| formula | symmetry | case | theory | result | experiment |
|---|---|---|---|---|---|
| GdGaUO6 | P21 | - | r2SCAN meta-GGA | largest local moment 6.87 μB; magnetisation μ0M 0.00 T; energy of the lowest non-ferromagnetic order relative to the ferromagnetic state -1 meV per magnetic atom | - |
| CsF (cesium fluoride) | No. 194 | - | r2SCANh | cell volume per atom 27.1 Å^3/atom | CsF (Fm-3m): volume 27.11 Å³/atom (diffraction) |
| Be₃P₂ (beryllium phosphide) | No. 137 | - | diffusion Monte Carlo on cohesion (with LDA's fixed nodes) | E_coh (DMC) 3.66 eV per atom | - |
| BaF₂ (barium fluoride) | No. 129 | - | r2SCAN meta-GGA | total magnetic moment per atom 0.00 Bohr magnetons per atom | - |
| Sr₅B₃O₉Cl | No. 20 | - | an optimally tuned hybrid with spin-orbit coupling | theoretical band gap 7.23 eV | - |
| CdSb2O6 | P-31m | - | HSE06 hybrid DFT | theoretical minimum direct band gap 3.87 eV | - |
| GaFeNb | No. 189 | - | r2SCAN meta-GGA | cell volume per atom 14.8 Å^3/atom | - |
| Cs2LiScSb2 | P-4m2 | - | r2SCAN meta-GGA | total magnetic moment per atom 0.00 Bohr magnetons per atom | - |
| ZrTa6Nb2S | P4/nmm | no spin | GGA-PBE | formation energy -0.28 eV per atom | - |
| VTi₂FeO₇ | No. 14 | - | r2SCAN+U | density ρ 4.55 g cm⁻³; ΔE vs. competing phases 16 meV per atom | - |
| ScYSe₃ | No. 63 | - | r2SCAN+rVV10 | density ρ 5.26 g cm⁻³; ΔE vs. competing phases 2 meV per atom; E_coh 5.41 eV per atom | - |
| Li₃VO₄ (lithium orthovanadate) | No. 218 | - | r2SCAN+U | density ρ 2.76 g cm⁻³ | - |